Formula  Space group  lab value  Functional  Result
hexagonal Al4SiC4  -  band gap = 2.5 eV (hexagonal wurtzite-type Al4SiC4, phase modulated spectroscopic ellipsometry)  hybrid DFT (HSE06)  computed band gap Eg 1.07 eV
WSi2N4  P21/m  -  DFT (r2SCAN)  formation enthalpy -0.94 eV/atom
Pb3InRu4O14  C2  -  DFT (r2SCAN)  ρ_calc 8.29 g/cm^3; energy relative to competing phases 20 meV per atom; E_coh per atom 4.72 eV/atom; density of states at the Fermi energy 0.25 per eV per atom
Zr3TaN4  P4/mmm  -  DFT (r2SCAN)  average volume per atom 11.7 Å3/atom